Simulation summary

compound, space group, lab value, method, calculated E_g [eV]
cubic Ba2ZrTiO6, No. 225, "Ba2ZrTiO6 (alloy, Pm-3m): band gap 3.3 eV (diffuse reflectance)", HSE06, 3.9